First-principles data

- Ag2PbO2 in C2/c, -3% uniaxial strain along [100]: WC average volume per atom 17.2 Å^3/atom; vs experiment: unstrained Ag2PbO2 (C2/c): volume 17.30 Å³/atom (diffraction)
- Ge3N4 in I-43d: GGA-PBEsol ΔE (vs. P63/m phase) 44.84 meV atom⁻¹
- BiSbI₆, 2D slab, +1.6% equibiaxial in-plane strain: SevenNet-l3i5+D3(BJ) (machine-learned potential) (remark: without LO-TO splitting) highest Γ-point phonon frequency 139 cm⁻¹
- antimony(III,V) oxide in Fm3̄m: SCAN (remark: doubtful: it includes the strain energy of another functional's geometry) ΔH_f -1.05 eV per atom; vs experiment: SbO2 (phase not stated): formation enthalpy -475.2 kJ/mol
- MgCd₂STe₂ in Imm2: GGA-PBE hole conductivity effective mass (directional harmonic mean) 0.255 m_0, VRH shear modulus G 14.15 GPa, Young's modulus (Voigt–Reuss–Hill average) 37.97 GPa, VRH Poisson's ratio 0.342, longitudinal sound speed in the polycrystalline material 3.539 km/s
- ordered Ga₀.₇₅Al₀.₂₅P in P4̄m2: GGA-PBE Debye characteristic temperature from elastic data 449.0 K
- SiSeI₂ in C2/m: GGA-PBE electronic DOS in a window of about ±0.2 eV centered on the Fermi energy 0.438 states/eV per atom
- ordered AlAs₀.₅Sb₀.₅ in P4̄m2: PBE+D3(BJ) computed energy gap 0.71 eV
- NaAu₃S₂ in C2/m: GGA-PBE electron effective mass m* 0.37 m_0
- lanthanum titanium trioxide in Pnma, in the unit cell of LaLuO₃: LDA electronic DOS in a window of about ±0.4 eV centered on the Fermi energy 0.538 states/eV per atom
- NbPtSi₂ in P4/mmm: PET-OMat-S (machine-learned potential) Debye characteristic temperature from elastic data 264.0 K
- tantalum diarsenide in I4/mmm: PET-MAD-S 1.6 (machine-learned potential) VRH shear modulus G 93.10 GPa, Young's modulus (Voigt–Reuss–Hill average) 224.9 GPa, elastic tensor component C11 233.6 GPa, elastic tensor component C12 99.77 GPa, elastic tensor component C13 58.39 GPa, elastic tensor component C33 254.3 GPa
- Fe₂CoPt₃Ni₂ in Cmmm: SevenNet-0 (machine-learned potential) bulk modulus K 161 GPa
- 19H-SiC in P3m1, +2.4% biaxial strain in the (0001) plane: HSE06@PBE computed energy gap 2.74 eV; vs experiment: unstrained SiC (6H): band gap 3.03 eV (indirect; same value listed for 0 K and room temperature)
- Bi₂GaTlO₆ in P6̄m2: GGA-PBE computed direct band gap 1.930 eV
- VMo₂CrN₄ in P6̄m2: GGA-PBEsol length of lattice vector a 2.753 Å, c lattice constant 10.90 Å, theoretical density 8.142 g/cc, mean distance to the closest neighbouring atom 2.060 Å, minimum first-shell distance around Cr 2.016 Å, largest Cr–ligand distance in the first coordination shell 2.016 Å